Simulation summary

[r2SCAN+rVV10] Ba2CuTa3O10 (space group P4/mmm, tetragonal): enthalpy of formation = -2.99 eV atom⁻¹
[r2SCAN (on a learned potential's structures, which DFT didn't relax again where its forces were small, with any size correction from that potential's own relaxations)] CaAcF5 (space group P4/mmm, tetragonal), ion: F, by: vacancy, directions: 3: 3D percolation barrier for vacancy-mediated F migration = 0.55 eV
[PBE] GdNiZn (space group P-62m, hexagonal): enthalpy of formation = -0.44 eV atom⁻¹
[r2SCAN] LaRhPtGeSi (space group P4/nmm): enthalpy of formation = -1.02 eV atom⁻¹
[r2SCAN+rVV10] NaSn2Cl5 (space group I4/mcm, tetragonal): calculated min. direct gap = 3.25 eV
[r2SCAN] (100)-oriented L12 Cu3Al surface (space group Pm-3m, cubic): surface energy per unit area = 1.77 J m⁻²
[r2SCAN] tungsten trifluoride (WF3) (space group R-3c, rhombohedral): site magnetic moment (max.) = 1.42 Bohr magnetons, volume magnetization μ0M = 0.00 T, energetic preference for ferromagnetism over the lowest-lying alternative ordering = -61.4 meV per magnetic atom
[r2SCAN] Ba2YAuO4 (space group P4/mmm, tetragonal): magnetic moment = 0.00 μB/atom
[PBE] matlockite-type lead fluoroiodide: enthalpy of formation = -1.50 eV atom⁻¹
[r2SCAN+U] chromium(II,III) fluoride (Cr2F5) (space group C2/m, monoclinic): site magnetic moment (max.) = 2.93 Bohr magnetons, volume magnetization μ0M = 0.00 T, energetic preference for ferromagnetism over the lowest-lying alternative ordering = -57.4 meV per magnetic atom [lab value: Cr2F5 (C2/c): ordered moment 3.59 μB (for Cr, 2 K, neutron powder diffraction)]
[PBE] LaPtGe (space group I4_1md, tetragonal): magnetic moment = 0.00 μB/atom
[HSE06] silver diphosphide (AgP2) (space group P2_1/c, monoclinic): calculated bandgap = 1.20 eV
[PBEsol] Ba4CaHgBi4 (space group I222, orthorhombic): enthalpy of formation = -0.85 eV atom⁻¹
[HSE06] CaY2S4 (space group Pnma, orthorhombic): volume per atom = 23.7 Å3/atom
[r2SCAN] LiCoSn4 (space group I4/mcm, tetragonal): magnetic moment = 0.00 μB/atom
[r2SCAN] ScFe4P2 (space group P4_2/mnm, tetragonal): site magnetic moment (max.) = 2.61 Bohr magnetons, volume magnetization μ0M = 1.27 T, spin polarization ratio at the Fermi energy (absolute value) = 44 %, energetic preference for ferromagnetism over the lowest-lying alternative ordering = 37 meV per magnetic atom
[PBE] Pd7Pt (space group Fm-3m, cubic): magnetic moment = 0.00 μB/atom
[r2SCAN] sodium thioantimonate (Na3SbS4) (space group I-42m, tetragonal): density = 2.31 g/cm³, cohesive energy of the solid = 3.10 eV atom⁻¹
[r2SCAN] Gd2ScH3S3 (space group P-6m2): calculated min. direct gap = 1.96 eV
[HSE06+D3] TiGeBr6 (space group R-3, rhombohedral): calculated min. direct gap = 1.75 eV, density = 4.63 g/cm³, ΔE vs. competing phases = 96 meV per atom
[r2SCAN+rVV10] CsVN2 (space group Cmce, orthorhombic): density = 4.42 g/cm³, ΔE vs. competing phases = 40 meV per atom, cohesive energy of the solid = 4.81 eV atom⁻¹
[r2SCAN with spin-orbit coupling] Ta3Rh2IrSn3 (space group Imm2, orthorhombic), temperature: 300, doping: 20: inertial (conductivity) effective mass at 300 K with 10²⁰ electrons/cm³ = 0.37 mₑ, maximum n-type power factor at 300 K (τ = 10 fs) = 7.8 μW/(cm K²), maximum n-type power factor along the best axis at 300 K (τ = 10 fs) = 7.9 μW/(cm K²), hole m*_cond at p = 10²⁰ cm⁻³ and 300 K = 1.38 mₑ, power factor S²σ at optimal hole doping at 300 K for a relaxation time of 10 fs = 41.8 μW/(cm K²), (S²σ)_max for hole doping along the highest-PF axis (CRTA, τ = 10 fs, T = 300 K) = 51.3 μW/(cm K²)
[r2SCAN] LiMnNiSi (space group P-3m1, trigonal): density = 4.46 g/cm³, ΔE vs. competing phases = 100 meV per atom, cohesive energy of the solid = 3.85 eV atom⁻¹, DOS at the Fermi level = 0.39 per eV per atom
[r2SCAN] ScWCo2B2 (space group Pmn2_1, orthorhombic): volume per atom = 10.7 Å3/atom
[PBE] LuMn2B2 (space group I4/mmm, tetragonal): density = 9.03 g/cm³, ΔE vs. competing phases = 17 meV per atom, cohesive energy of the solid = 5.33 eV atom⁻¹, DOS at the Fermi level = 0.42 per eV per atom
[HSE06] ordered Ga0.5Al0.5BO3 (space group R-3, rhombohedral): enthalpy of formation = -2.53 eV atom⁻¹
[r2SCAN] CuAu-type NbIr: volume per atom = 15.8 Å3/atom [lab value: volume 15.67 Å³/atom (diffraction)]
[r2SCAN] RbAgCrO4 (space group P31c): magnetic moment = 0.00 μB/atom
[r2SCAN+U] KFeSb2O5 (space group C2, monoclinic): volume per atom = 20.6 Å3/atom
[r2SCAN] NaBaAs (space group P6_3mc, hexagonal): r2SCAN high-frequency relative permittivity = 8.07
[r2SCAN] Nb4NiSi (space group P4/nbm), no spin: enthalpy of formation = -0.45 eV atom⁻¹
[r2SCAN] LiRu4ZnP4 (space group Cmmm, orthorhombic): density = 6.87 g/cm³, cohesive energy of the solid = 4.77 eV atom⁻¹, DOS at the Fermi level = 0.528 per eV per atom